DFT results

Within an optimally tuned hybrid (PBE-based, with a spin-orbit correction), ordered Hg0.25Zn0.75Te (I-42m, #121) is found to have an excess of the minimum direct energy gap over Eg as predicted by the optimally tuned hybrid of 0.00 eV. Within r2SCAN+rVV10, La2SnTe (C2/c) (remark: without scattering by electrons; metallic, and in good metals electrons carry most of the heat; the lattice part leaves out scattering by electrons, so may be too high) is found to have a κ_lat along the a axis at 300 K from the phonon Boltzmann equation in r2SCAN of 16.86 W m⁻¹ K⁻¹, a κ_lat,b (300 K, BTE, r2SCAN) of 14.61 W m⁻¹ K⁻¹, a c-axis κ_lat at 300 K from first-principles Boltzmann transport (r²SCAN) of 17.07 W m⁻¹ K⁻¹, an isotope-pure κph at T = 300 K, averaged over directions (BTE, r2SCAN) of 16.74 W m⁻¹ K⁻¹ and a phonon thermal conductivity κph in the direction where it is highest, from the Boltzmann equation with r2SCAN at 300 K of 17.11 W m⁻¹ K⁻¹. Within r2SCAN, MoSr3O6 (R-3, #148) is found to have a volumetric mass density of 4.74 g/cc, an energy above the convex hull of competing phases of 27 meV atom⁻¹ and an E_coh of 5.65 eV/atom. Within r2SCAN, GaCr5 (Cmmm, #65) is found to have a magnetic moment of 0.50 μ_B/atom. Within Boltzmann equation in PET-MAD, on a structure that the potential relaxed and DFT didn't, SnAlAgSe4 (I-4, #82) (temperature: 300) is found to have a wave-like tunneling fraction of κL at 300 K from the Boltzmann transport equation with a machine learning potential of 2.42 %, a τ_4ph⁻¹/τ_tot⁻¹ for heat-carrying phonons at T = 300 K (machine-learned potential, Boltzmann equation) of 17.2 %, a phonon mean free path at which the normalized cumulative κL reaches 0.5 (BTE with an MLFF, T = 300 K) of 84.4 nm, a lattice thermal conductivity along the a axis at 300 K from the Boltzmann transport equation with a machine learning interatomic potential of 2.33 W m⁻¹ K⁻¹, a MLIP-based phonon thermal conductivity in the b direction at 300 K from Boltzmann transport theory of 2.33 W m⁻¹ K⁻¹ and a lattice thermal conductivity κL in the c direction at 300 K from the phonon BTE with a machine learning interatomic potential of 2.64 W m⁻¹ K⁻¹. SnHgTeO6 (P-31c, #163) was studied in r2SCAN, where its magnetic moment equals 0.00 μ_B/atom. Within r2SCAN, Sn2Cu5Te7 (C2, #5) is found to have a volume of 28.0 Å3/atom. Within HSE06+D3, ZnCa2AsN (P21/m, #11) is found to have a formation energy of -1.02 eV/atom. Within r2SCAN, SrTa2O6 (Pnma) is found to have a magnetic moment of 0.00 μ_B/atom. Ca3Tl2I8 (C2/m, #12) was studied in r2SCAN+rVV10, where its magnetic moment equals 0.00 μ_B/atom. HgCu2SiSe3S (Cm, #8) was studied in HSE06, where its computed Eg (direct) equals 1.10 eV. Within derived from displacements and Berry phases for the dielectric response (r2SCAN+U), MoV3O6 (R3, #146) is found to have a mean infrared-active phonon frequency of 366 cm^-1. PbTb2Te (I41/amd, #141) was studied in Boltzmann equation in r2SCAN, where its ratio of coherence conductivity κc to total lattice thermal conductivity κL at 300 K (BTE with the r2SCAN functional) equals 1.74 % and its r2SCAN Boltzmann-equation mean phonon linewidth relative to frequency at 300 K equals 0.53 %. Within r2SCAN+rVV10, the (010) surface of FeMn3 (Immm, #71) is found to have a surface energy σ of 2.42 J m⁻². Within PBEsol, Mg4Sc5 (I4/mmm, #139) is found to have a bulk modulus B of 48 GPa. Hf2CN4 (P-3m1, #164) was studied in rev-vdW-DF2, where its volumetric mass density equals 8.18 g/cc and its energy above the convex hull of competing phases equals -17 meV atom⁻¹. Within r2SCAN+rVV10, CuGaSnS4 (I-4) is found to have a bulk modulus B of 48 GPa. CrY2SbO7 (Imma, #74) was studied in r2SCAN+U (remark: without scattering by spins), where its a-axis lattice thermal conductivity κ_lat at 300 K (r2SCAN+U, phonon BTE) equals 3.47 W m⁻¹ K⁻¹, its b-axis lattice thermal conductivity κl at T = 300 K from Boltzmann transport theory at the r²SCAN+U level equals 4.27 W m⁻¹ K⁻¹, its c-axis lattice thermal conductivity at 300 K from the Boltzmann transport equation with r2SCAN+U equals 3.24 W m⁻¹ K⁻¹, its largest eigenvalue of κ_lat (r2SCAN+U, phonon BTE, T = 300 K) equals 4.27 W m⁻¹ K⁻¹ and its directionally averaged isotopically pure lattice thermal conductivity κ_lat at 300 K from the Boltzmann transport equation with r²SCAN+U equals 3.66 W m⁻¹ K⁻¹. Within r2SCAN+rVV10, PdSO4 (C2/c, #15) is found to have a magnetic moment of 0.00 μ_B/atom. Within r2SCAN, the (105) surface of Ag3Cu2 (P4/nmm, #129) is found to have a workfunction of 4.51 eV. Nb3Te (Pm-3n, #223) was studied in the Boltzmann equation for a metal (r2SCAN, scaled by Ziman's formula, with PBEsol's spin-orbit correction), where its electron-phonon resistivity at 77 K in the Ziman approximation equals 5.03 μΩ-cm. Zr2Fe2Ca3SiO12 (I41/acd, #142) was studied in derived from displacements and Berry phases for the dielectric response (r2SCAN+U), where its lowest polar transverse optical phonon frequency ωTO equals 77 cm^-1. La5Ge3 (P63/mcm, #193) was studied in r2SCAN, where its volume equals 30.7 Å3/atom. Within r2SCAN, Sn6Ba2Li (Cmmm, #65) is found to have a volumetric mass density of 5.74 g/cc, an energy above the convex hull of competing phases of 132 meV atom⁻¹, an E_coh of 3.21 eV/atom and a D(EF) of 0.51 per eV per atom. CrLa2O6 (C2/c, #15) was studied in DD-r2SCANH with spin-orbit coupling, where its computed Eg equals 3.92 eV. Experiment gives it a band gap of 2.39 eV (powder, diffuse reflectance absorption edge). ScBiS3 (Pnma, #62) was studied in r2SCAN+rVV10, where its shear modulus μ equals 24 GPa and its Young modulus equals 61 GPa. InRb2Ge4As7 (P21/m, #11) was studied in r2SCAN+rVV10, where its bulk modulus B equals 27 GPa. Within r2SCAN, HgCu2SiS4 (I-42m, #121) is found to have a volume of 19.2 Å3/atom. Within PBEsol, with HSE06's band energies, Zn2GeSe4 (I-42m) is found to have an n-type weighted mobility μn(md*/m0)^(3/2) of 37 cm²/Vs, a hole weighted mobility μw (mobility × DOS mass^(3/2)) of 46 cm²/Vs, a μp in the basal plane of a uniaxial (tetragonal, trigonal or hexagonal) crystal of 34 cm²/Vs, an electron mobility along the c axis of a tetragonal, trigonal or hexagonal crystal of 320 cm²/Vs and an ambipolar mobility of 67 cm²/Vs. Within the Wannier-Mott model (on r2SCAN's masses and permittivity), ordered Mg0.125Zn0.875Se (F-43m, #216) (remark: by the Wannier-Mott model) is found to have a computed exciton binding energy Eb accounted for in the optical band gap of 0.03 eV. CaSr2Ge2N2 (P21/m, #11) was studied in r2SCAN, with independent particles, where its imaginary refractive index k of the film at 365 nm equals 1.31 and its real part of the film's complex refractive index at 365 nm equals 2.62. ordered AlSb0.5P0.5 (I-42d, #122) was studied in Boltzmann equation in r2SCAN+rVV10, where its ratio of coherence conductivity κc to total lattice thermal conductivity κL at 300 K (BTE with the r2SCAN functional) equals 0.45 %, its κL,max/κL,min at 300 K (r2SCAN, BTE) equals 1.08, its lowest directional κL at 300 K (r2SCAN, phonon BTE) equals 30.23 W m⁻¹ K⁻¹, its r2SCAN Boltzmann-equation mean phonon linewidth relative to frequency at 300 K equals 0.41 % and its directionally averaged lattice thermal conductivity κL at 300 K from the r2SCAN phonon BTE equals 31.93 W m⁻¹ K⁻¹.